Calculated properties

Crystal; Space group; System; Theory; Remark; Result; measured
HfY2N3; I4/mmm, #139; -; HSE06 hybrid DFT; -; calculated energy gap 0.00 eV; -
AlInS3; C2/m, #12; -; r2SCAN+D3(BJ); -; "unit-cell parameter a 12.75 Å; unit-cell parameter b 3.685 Å; c 9.881 Å; D_calc 3.415 g/cc; nearest-neighbor distance averaged over all atoms 2.309 Å; β angle of the conventional unit cell 94.18 deg"; -
InGaAl2N4; Amm2; -1.5% biaxial strain in the (001) plane; r2SCAN meta-GGA; -; "strain energy 4.373 meV/atom; avg. in-plane stress (+ = tension) -3.866 GPa"; -
GaAlSb2; R3m; +2.4% biaxial strain in the (0001) plane, other dimensions held; GGA-PBEsol; -; "strain energy 11.60 meV/atom; avg. in-plane stress (+ = tension) 2.761 GPa"; -
Ga4P2AsSb; P3m1; -; PET-OMat-S (machine-learned potential); -; K0 60 GPa; -
MgPd2Hf; P63/mmc, #194; -; DFT-LDA; doubtful: it includes the strain energy of another functional's geometry; formation enthalpy -0.66 eV atom⁻¹; -
HfLa2MgO6; R3, #146; -; RS-DDH; -; calculated energy gap 6.91 eV; -
YK2SbTe4; P2/m, #10; -; DFT-LDA; -; electron band mass 0.20 mₑ; -
BiScK2Te4; P2/m, #10; -; r2SCAN meta-GGA; -; formation enthalpy -1.11 eV atom⁻¹; -
Au2Ba; P6/mmm, #191; -; GGA-PBEsol; -; "D_calc 10.80 g/cc; nearest-neighbor distance averaged over all atoms 2.985 Å; unit-cell parameter a 4.771 Å; c 4.144 Å; mean distance between the gold site and the 3 closest atoms 2.755 Å"; a = 4.804, c = 4.119 Å
PdF3; R-3c, #167; -; BLYP; without LO-TO splitting; highest Γ-point phonon frequency 476 cm^-1; -
HfAg2MgTe4; I-42m, #121; -; GGA-PBEsol; -; electron band mass 0.69 mₑ; -